MACE-MPA-0 (machine-learned potential) predicts that Bi1 Ge2 O10 Sb3 in P1, triclinic has a bulk modulus of 35 GPa.

Experimentally, Mg2Ge (Fm-3m) has a bulk modulus of 54.6 GPa (single crystal, from measured single-crystal elastic constants). PET-OMAD-S (machine-learned potential) gives anticotunnite Mg2Ge a bulk modulus of 51 GPa.

DFT (LDA) gives Be2SSe in I-42d a bulk modulus of 93 GPa.

DFT-PBEsol gives SrLaAgSe3 in C2/m a bulk modulus of 49 GPa.